Calculated properties

According to r2SCAN meta-GGA, the (100) surface of AgCuIn4 (I422) (13.5 Å film) has an E_surf of 0.6 J/m^2.
According to HSE03, a 2D sheet of W₂S₃Se (#31) (1-layer) has a calculated smallest direct gap of 2.237 eV.
According to HSEsol, the (10-10) surface of 4H-SiC (P63mc) (10.7 Å film, hydrogen-capped) has a calculated band gap of 3.5 eV. As measured, bulk SiC (4H, P63mc) has a band gap of 3.26 eV (300 K).
At the DFT (PBE) level, spinel Ni₃O₄ shows a volume of 10 Å³/atom.
At the DFT (PBEsol) level, an Y-for-Sr substitution in SrHfP₂ (#166) (substituted fraction x = 1/7) shows a substitution energy E_sub of -1.0 eV.
At the PBE+D3 level, a Ga-for-Zn substitution in CaZnO₂ (#115) (substituted fraction x = 1/8) shows a calculated largest gap near EF of 1.661 eV and a calculated energy of the lowest unoccupied state relative to the highest occupied state of 0.000 eV.
At the RPBE level, the (001) surface of NbS2 (I41/amd) (9.5 Å film) shows a vacuum work function of 4.9 eV.
At the HSE06@PBE level, ZnSnO₃ (zinc metastannate) (#12) shows a calculated band gap of 2.3 eV. Experimentally, ZnSnO3 (phase not stated) has a band gap of 3.5 eV (1e+20 carriers per cm³).
At the r2SCAN meta-GGA level, a (110) thin film of TiNbRu₂ (approximately 9 Å thick) shows a vacuum work function of 4.5 eV.
According to HSE06@PBE, a 2D sheet of MoSeTe (#164) (3L) has a calculated band gap of 0.9 eV.
According to DFT (PBEsol), a neutral Mg vacancy (site 4 of 4) in Mg₄SSe₃ (#6) (periodic cell with 32 atoms) has an average outward displacement of the defect's nearest neighbors of -0.167 Å and a maximum host-atom displacement Δr_max of 0.204 Å.
According to DFT (PBE), InGa₅As₂PSb₃ (#8) has an energy relative to the composition-weighted average of InGa₅As₃Sb₃ and InGa₅P₃Sb₃ in their Cm forms of 3.372 meV/atom.
At the WC level, Mg16O15N (Im-3m) shows a largest on-site spin moment of 0.516 μ_B.
According to DFT (PBEsol), a Hf-for-Ta substitution in K₃TaO₈ (#121) (substituted fraction x = 1/4) has a net spin magnetisation per cell of 1 μ_B and a largest on-site spin moment of 0.083 μ_B.
According to DFT (PBE), a (001) slab of pyrite-type copper diselenide (6.0-Å-thick slab) has a vacuum work function of 5.2 eV.
According to HSE06@PBE, a (110) slab of SrCaTe₂ (#123) (12.9-Å-thick slab) has an IP of 5.0 eV.
At the DFT (PBE) level, Mo (molybdenum) (#229) shows a cell parameter a of 3.160 Å, a volumetric mass density of 10.09 g/cc, an avg. NN distance rNN of 2.737 Å and an average distance between Mo and its 8 nearest neighbours of 2.737 Å. When Mo (Im-3m) is measured, a = 3.147 Å (body-centred cubic) and the density is 10.2 g/cm³ (bc cubic, 293 K).
At the DFT (PBEsol) level, the (001) surface of Co2Cu2Al (I4/mmm) (7.3 Å film) (remark: doubtful: it includes the strain energy of another functional's geometry) shows an E_surf of 2.2 J/m^2.
According to DFT (PBE), a (100) slab of Ga₃PAs₂ (#44) (6.0-Å-thick slab) has an avg. NN distance rNN of 2.409 Å, an extent of the slab's atomic coordinates along the surface normal of 4.525 Å and a shortest nearest-neighbor distance of 2.350 Å.
According to DFT (PBE), a Se-for-Cl substitution (site 3 of 3) in Na₄AgCl₅ (#12) (substituted fraction x = 1/15) has a net spin magnetisation per cell of 0.999 μ_B and a largest on-site spin moment of 0.223 μ_B.
According to PBE0@PBE, a S-for-N substitution in Sr₂CN₂Cl₂ (#12) (doped with 25% sulfur) has a calculated energy of the lowest unoccupied state relative to the highest occupied state of 2.775 eV, a net spin magnetisation per cell of 1 μ_B and a largest on-site spin moment of 0.127 μ_B.
According to rev-vdW-DF2, a (112̄0) slab of 2H-elemental silver (7.3-Å-thick slab) (remark: doubtful) has a near-Fermi-level density of states (DOS, window half-width ≈ 0.2 eV) of 0.252 states/eV per atom.
According to DFT (PBEsol), an I-for-Te substitution in wurtzite magnesium telluride (substituted fraction x = 1/18) has a cell parameter a of 4.611 Å, a unit-cell parameter c of 7.326 Å, an average nearest-neighbor distance at the 4-coordinate dopant site of 2.998 Å and a volumetric strain based on volume per atom of 0.934 %.
At the PET-OMAD-S (machine-learned potential) level, a (010) slab of SnSi₅C₂ (#8) (7.1-Å-thick slab) shows an E_surf of 1.2 J/m^2.
At the DFT (PBE) level, a C-for-N substitution (site 7 of 7) in V₂W₅N₇ (#38) (doped with 14.3% carbon) shows a cell parameter a of 2.810 Å, a lattice parameter b of 2.863 Å, a unit-cell parameter c of 34.49 Å, an average nearest-neighbor distance at the 6-coordinate dopant site of 2.181 Å and a volumetric strain based on volume per atom of 0.202 %.
According to DFT (PBE), neutral O in an interstitial position in 2H-molybdenum ditelluride (24-atom supercell, Te-rich conditions) (remark: doubtful: it includes the strain energy of another functional's geometry) has a formation energy of -0.5 eV.
According to DFT (PBEsol), a (112̄0) slab of HfZrCN (#160) (9.7-Å-thick slab) has a vacuum work function of 3.3 eV.
According to r2SCAN meta-GGA, a (111) slab of L12 CuNi₃ (6.0-Å-thick slab) has an electron spin polarization in an energy window around EF of -74.07 % and a largest on-site spin moment of 0.792 μ_B.
At the DFT (PBEsol) level, Sc₂TaNbO₈ (#3) shows a ΔHf of -3.2 eV/atom.
According to r2SCAN+D3(BJ), As₄S₄TeSe (#44) has a calculated band gap of 1.7 eV.
According to DFT (PBE), a 2D sheet of Ge₂TeSe has an avg. NN distance rNN of 2.614 Å, a distance between the outermost atomic planes of 3.115 Å, a cell parameter a of 5.974 Å, a lattice parameter b of 5.999 Å, an average distance between Se and its 3 nearest neighbours of 2.609 Å and an average distance between Te and its 3 nearest neighbours of 2.846 Å.
According to r2SCAN meta-GGA, Sr₃ZrHfSnO₉ (#38) has an electron effective mass of 0.89 m0.